Task: estimate the PET-OMat-S+D3(BJ) (machine-learned potential) result for a nanosheet of HfSn2Se6 (space group #12) (1L).
Answer: formation energy -0.57 eV per atom

Task: estimate the GGA-PBEsol result for Rb2LiInCl6 (space group R-3m).
Answer: formation energy -1.68 eV per atom

Task: estimate the r2SCAN+rVV10 result for BaFe2S4 (space group #87) (remark: doubtful: it includes the strain energy of another functional's geometry).
Answer: formation energy -0.94 eV per atom

Q: What does GGA-PBE give for zinc-blende ScN (remark: doubtful: it includes the strain energy of another functional's geometry)?
A: The formation energy is -1.64 eV per atom.
In experiments on ScN (Fm-3m), the formation enthalpy is -284.5 kJ/mol, or -1.474 eV/atom (single crystal, 298 K).

Q: What does GGA-PBEsol give for GaAl5Sb5As (space group #6)?
A: The formation energy is -0.14 eV per atom.

Q: What does DFT-LDA give for a nanosheet of HfSnSe4 (space group #10) (1L) (remark: doubtful: it includes the strain energy of another functional's geometry)?
A: The formation energy is -0.75 eV per atom.

Q: What does PET-OMat-S (machine-learned potential) give for AuInSeTe (space group #160)?
A: The formation energy is -0.26 eV per atom.

Task: estimate the r²SCAN result for ordered Ta0.5Nb0.5P (space group #25).
Answer: formation energy -1.06 eV per atom

Task: estimate the rev-vdW-DF2 result for SrBiS2F (space group #129).
Answer: formation energy -1.95 eV per atom

Q: What does GGA-PBEsol give for Ga5AlP3As3 (space group Pm)?
A: The formation energy is -0.38 eV per atom.

Q: What does SevenNet-0 (machine-learned potential) give for NaLaHf2O6 (space group #121)?
A: The formation energy is -3.30 eV per atom.

Q: What does PW91 give for LaRu2P2 (space group I4/mmm)?
A: The formation energy is -1.04 eV per atom.

Task: estimate the GGA-PBEsol result for AuSb2 (space group #205).
Answer: formation energy -0.10 eV per atom
Experimentally, AuSb2 (Pa-3) has a formation enthalpy of -19.5 kJ/mol, or -0.0674 eV/atom (298 K).

Task: estimate the vdW-DF-cx result for HfZrSn2S8 (space group C222) (remark: doubtful: it includes the strain energy of another functional's geometry).
Answer: formation energy -0.92 eV per atom

Task: estimate the GGA-PBE result for a sheet of α-MoO3 (space group Pnma) (1 layer) (remark: doubtful: it includes the strain energy of another functional's geometry).
Answer: formation energy -1.91 eV per atom

Task: estimate the AM05 result for ordered Ta0.75Nb0.25SiC2 (space group #156) (remark: doubtful: it includes the strain energy of another functional's geometry).
Answer: formation energy 0.02 eV per atom

Q: What does MACE-MPA-0 (machine-learned potential) give for ordered SiZr0.5Ti0.5O4 (space group #25)?
A: The formation energy is -3.02 eV per atom.

Task: estimate the MACE-MPA-0 (machine-learned potential) result for vacancy-ordered double perovskite Rb2PtCl6.
Answer: formation energy -1.36 eV per atom
As measured, it has a formation enthalpy of -1245.6 kJ/mol (298 K).

Task: estimate the PET-MAD-S 1.6+D3(BJ) (machine-learned potential) result for ordered Zr0.5Ti0.5PtSi (space group #31).
Answer: formation energy -1.17 eV per atom

Task: estimate the r²SCAN result for SmCd (space group #221) (remark: doubtful: it includes the strain energy of another functional's geometry).
Answer: formation energy -0.32 eV per atom

Q: What does r²SCAN give for thortveitite-type Zn2V2O7?
A: The formation energy is -2.25 eV per atom.

Task: estimate the GGA-PBEsol result for CsCl-type TiFe.
Answer: formation energy -0.48 eV per atom
In the lab, it shows a formation enthalpy of -45 kJ/mol (at 298 K, by solution calorimetry).

Task: estimate the DFT-LDA result for ε-GaTe (space group #187).
Answer: formation energy -0.31 eV per atom
As measured, GaTe (C2/m) has a formation enthalpy of -0.40421 eV/atom (298 K, calorimetry).

Task: estimate the DFT-LDA result for TiSi (space group #65).
Answer: formation energy -0.60 eV per atom
When TiSi (orthorhombic, Pnma) is measured, the formation enthalpy is -39.2 kcal/mol.

Q: What does PBE+D3(BJ) give for Mo3S4Se2 (space group #8)?
A: The formation energy is -0.89 eV per atom.

Q: What does PBE+D3(BJ) give for CsKSnCl6 (space group #216) (remark: doubtful: it includes the strain energy of another functional's geometry)?
A: The formation energy is -1.64 eV per atom.

Q: What does GGA-PBE give for La9Pd4Pt2 (space group P1) (remark: doubtful: it includes the strain energy of another functional's geometry)?
A: The formation energy is -0.74 eV per atom.

Task: estimate the GGA-PBE result for ordered Ba3Hf0.5Ti0.5O5 (space group #121).
Answer: formation energy -2.88 eV per atom

Q: What does r²SCAN give for V2CSi (space group #166)?
A: The formation energy is -0.48 eV per atom.

Q: What does DFT-LDA give for GaAlNP (space group #17)?
A: The formation energy is -0.65 eV per atom.

Task: estimate the DFT-LDA result for ordered YSc2Al0.5Ga0.5N4 (space group #1) (remark: doubtful: it includes the strain energy of another functional's geometry).
Answer: formation energy -2.07 eV per atom

Q: What does PBEsol+D3(BJ) give for a nanosheet of ordered In0.5Ga0.5Se0.5Te0.5 (space group #156) (1L) (remark: doubtful: it includes the strain energy of another functional's geometry)?
A: The formation energy is -0.18 eV per atom.